B2 RbCl(110) surface, film 8.2 angstroms in thickness | PET-OMat-S+D3(BJ) (machine-learned potential) | surface formation energy 0.29 J/m2
NiPdSi2(100) surface (P2_1), film 9.1 angstroms in thickness | WC (remark: doubtful: it includes the strain energy of another functional's geometry) | surface formation energy 1.33 J/m2
ordered Sn0.125Si0.375Ge0.5 (Pmm2), substitutional In on the Si site (site 2 of 2), 8.33% In doping | DFT (PBEsol) | a-axis lattice constant 4.026 Å | b-axis lattice constant 8.051 Å | c-axis lattice parameter 5.732 Å | mean dopant-site bond length (CN = 4) 2.567 Å | volume change per atom 1.759 %
TaAlO4 (C2/m), substitutional Cl on the O site (site 1 of 4), 1 in every 24 substituted | DFT (PBEsol) | net magnetic moment of the simulation cell (spin only) 1 Bohr magnetons
zinc-blende GaSb (F-43m), (110) surface, 6.5 Å film | r2SCAN meta-GGA | conduction band minimum below the vacuum level 4.55 eV; vs experiment: electron affinity 4.06 eV (single crystal, (110) face, photoelectric threshold minus gap)
corundum-type In2O3 (R-3c), Cd substituting for In, 1 in 12 | DFT (PBEsol) | a-axis lattice constant 5.528 Å | c-axis lattice parameter 14.59 Å | mean dopant-site bond length (CN = 6) 2.271 Å | volume change per atom 0.668 %
Na3YCl6 (R-3), (11-20) surface, 10.5 Å film | HSE06@PBE | calculated band gap Eg 5.93 eV
In3GaSe4 (P3m1), neutral Ga vacancy, 32-atom cell, from the pure elements | PBE+D3(BJ) | E_f 2.09 eV
M'-TaYO4 (P2/c) | HSE06@PBE | calculated maximum gap around the Fermi energy 5.934 eV | calculated occupied-unoccupied gap 5.934 eV; vs experiment: band gap 5.1 eV (powder, absorption edge and luminescence excitation)
ordered Ga0.5Al0.5N(11-20) surface (P3m1), film 9.4 angstroms in thickness | HSE06@PBE | conduction band minimum below the vacuum level 3.09 eV
NiFe2(100) surface (C2/m), film 12.3 angstroms in thickness | DFT (PBEsol) | avg. NN distance rNN 2.434 Å | extent of the slab's atomic coordinates along the surface normal 10.31 Å | minimum interatomic distance 2.408 Å
MgP2SnS6 (C2), isolated sheet, 2-layer-thick film | DFT-LDA | conduction band minimum below the vacuum level 4.11 eV
Ta2ZrC3(001) surface (I4/mmm), film 13.5 angstroms in thickness | DFT (PBEsol) | density of states within about 0.2 eV of the Fermi energy 0.341 states/eV per atom
SnGe2Te2Se (P1) | DFT (PBEsol) | average distance between Se and its 6 nearest neighbours 2.946 Å
SnNiZr half-Heusler(110) surface, film 6.4 angstroms in thickness | DFT (PBEsol) | avg. NN distance rNN 2.560 Å | extent of the slab's atomic coordinates along the surface normal 4.513 Å | minimum interatomic distance 2.505 Å
NbTaAsP (Pc), substitutional Hf on the Nb site, 1 in every 8 substituted | r2SCAN meta-GGA | ΔE_sub -0.31 eV
face-centered cubic Au(111) surface, film 14.1 angstroms in thickness | PBE+D3 (remark: doubtful: it includes the strain energy of another functional's geometry) | surface formation energy 1.51 J/m2; vs experiment: Au (Fm-3m): mean surface energy 1.39 J/m² (polycrystal)
L10 FeNi(101) surface (P4/mmm), film 12.1 angstroms in thickness | DFT (PBEsol) | E_vac − EF 5.05 eV
Ga4In3Al5As12 (P1) | DFT (PBE) | calculated band gap Eg 0.56 eV
AlGaScHf (Imma) | MACE-MPA-0 (machine-learned potential) | bulk modulus K 92 GPa
KCrS2 (R-3m), (11-20) surface, 5.4 Å film | r2SCAN meta-GGA | surface formation energy 0.77 J/m2
ordered Al0.5In0.5N (P4/mmm) | r2SCAN+D3(BJ) | alloy formation enthalpy from the Fm-3m parent compounds AlN and InN 329.7 meV atom⁻¹
ZrHfBa2S6 (P2_1/c) | r2SCAN meta-GGA | average distance between Zr and its 6 nearest neighbours 2.551 Å | average distance between Hf and its 6 nearest neighbours 2.524 Å
SnO2(0001) surface (P3_221), film 8.3 angstroms in thickness | r2SCAN meta-GGA | surface formation energy 0.63 J/m2
alpha-quartz SiO2 (P3_221) | DFT-LDA (remark: doubtful: it includes the strain energy of another functional's geometry) | enthalpy of formation -3.04 eV/atom; vs experiment: formation enthalpy -910.94 kJ/mol (alpha quartz)
ZnCuBe4 (F-43m) | MACE-MPA-0 (machine-learned potential) | enthalpy of formation -0.08 eV/atom
MoSeTe (P6_3mc), isolated sheet, 2-layer-thick film | DFT-LDA (remark: doubtful) | conduction band minimum below the vacuum level 4.81 eV
Al2GaP3 (P3m1) | GW (G0W0 from PBE) | calculated band gap Eg 2.20 eV
WCoSi4 (P4/mmm), Ni substituting for Co, 1 in 4 | DFT (PBEsol) | a-axis lattice constant 3.533 Å | c-axis lattice parameter 6.701 Å | mean dopant-site bond length (CN = 8) 2.310 Å | volume change per atom 0.351 %
ordered Si2.5Ge0.5C2 (Cm), neutral interstitial H atom, 30-site supercell | r2SCAN meta-GGA | maximum displacement of a host atom from its unrelaxed position 0.160 Å
rutile VO2 (P42/mnm), (100) surface, 4.5 Å film | DFT (PBEsol) | avg. NN distance rNN 1.791 Å | extent of the slab's atomic coordinates along the surface normal 4.150 Å | minimum interatomic distance 1.787 Å
WTe2, substitutional Se on the Te site in a sheet, 1 in every 24 substituted | DFT (PBEsol) | conduction band minimum below the vacuum level 3.52 eV